{"compound": "tetragonal Pt2Co2Cu11Ni", "space_group": "#139", "method": "PET-OMat-S (machine-learned potential)", "isotropic shear modulus μ (Hill approximation) [GPa]": 56.99, "VRH-averaged elastic modulus E [GPa]": 153.3, "max. Γ phonon freq. (computed cell) [1/cm]": 255.6, "ΔH_mix relative to PtCoNi6 (P4/mmm) and PtCoCu6 (P4/mmm) [meV per atom]": 4.167, "Poisson's ratio (Voigt–Reuss–Hill average)": 0.345, "polycrystalline longitudinal sound velocity [km/s]": 4.726}
{"compound": "CsKH2F4", "space_group": "I422", "system": "(100) surface, 5.9 Å film", "method": "PBE+D3(BJ)", "remark": "doubtful: the cells may differ in a second way, such as a distortion that only some of them made, so their differences needn't come from the stated change", "calculated E_gap [eV]": 6.5}
{"compound": "cubic Hg3ZnTe4", "space_group": "#215", "system": "I at the Te position (ITe), 1 out of 16", "method": "GGA-PBEsol", "unit-cell parameter a [angstrom]": 6.442, "avg. dopant–NN distance (4 neighbors) [angstrom]": 3.065, "relative variation of the volume per atom [%]": 1.837}
{"compound": "germanium", "system": "As on a lattice site (AsGe), As doping level: 12.5%", "method": "r²SCAN", "N(E) within ~0.4 eV of EF [states/eV per atom]": 0.300}
{"compound": "LaSe", "system": "(110) film, about 8 Å thick, with Y for the outermost La", "method": "GGA-PBEsol", "workfunction [eV]": 3.0}
{"compound": "B2 AlCo", "method": "EAM (force field)", "bulk elastic modulus [GPa]": 131, "measured": "bulk modulus = 162 GPa"}
{"compound": "zircon-type hafnium silicate", "method": "GGA-PBEsol", "unit-cell parameter a [angstrom]": 6.561, "lattice constant c [angstrom]": 5.961, "measured": "a = 6.572, c = 5.963 Å (zircon-type tetragonal, earlier structure determination)"}
{"compound": "triclinic YInZn2Si2N6", "space_group": "#1", "method": "r²SCAN", "formation energy from the elements [eV atom⁻¹]": -1.0}
{"compound": "GeC3Si12", "space_group": "R3", "method": "GGA-PBE", "N(E) within ~0.4 eV of EF [states/eV per atom]": 0.154, "ΔH_mix relative to GeSi3 (R-3) and CSi3 (R-3) [meV per atom]": 60.42}
{"compound": "L12 PtNi3", "space_group": "#221", "system": "(111) surface, 8.4 Å thin film", "method": "r²SCAN", "net magnetic moment μ [Bohr magnetons per atom]": 0.7}
{"compound": "cotunnite-type calcium hydride", "system": "Lu at the Ca position (LuCa), 1 out of 8", "method": "WC", "remark": "doubtful", "total spin magnetic moment of the cell [μB]": 0.001, "highest spin moment of any atom [μB]": 0.000}
{"compound": "rhombohedral NaLiTaNbO6", "space_group": "#146", "method": "r²SCAN", "formation energy from the elements [eV atom⁻¹]": -2.9}